First-principles data

- Pt₅Au [P4/mmm]: DFT-LDA volume 15.1 Å3/atom
- rock-salt yttrium nitride, [001] axis strained uniaxially by -0.75%: MS2 volume 14.5 Å3/atom [expt.: unstrained YN (Fm-3m): volume = 14.50 Å³/atom (diffraction)]
- ordered La₂Ni₂GeAs₀.₅P₀.₅ [Imm2], [010] axis strained uniaxially by +2.4%: DFT (r2SCAN) volume 20.8 Å3/atom
- Ba₂Fe₂O₅ (dibarium ferrite) [P4/mmm]: PET-OMat-S (machine-learned potential) (remark: not the ground state) volume 15.0 Å3/atom
- Zr₈Co₂N [C2/m], [010] axis strained uniaxially by -2.4%: DFT (PBEsol) volume 18.1 Å3/atom
- Tl₂CdPbS₄ [I4̄2m]: TM volume 25.1 Å3/atom
- Hf₂NiSi₂ [C2/m], under biaxial strain of +1.2% in the (001) plane: HSE12s volume 15.7 Å3/atom
- In₂Ga₅P₅Sb₂ [R3m], under an applied pressure of 1 GPa: SG4 volume 23.4 Å3/atom
- PbZnSeTe [Cc]: DFT (PBEsol) volume 28.4 Å3/atom
- BaAg₂SnSe₃Te [P1]: DFT (PBEsol) volume 28.5 Å3/atom
- LuCuNiGe2 [I-4m2]: SCAN+rVV10 volume 15.3 Å3/atom
- VSe₂ (vanadium diselenide) [P3̄m1], spin-unpolarized: DFT-LDA volume 18.2 Å3/atom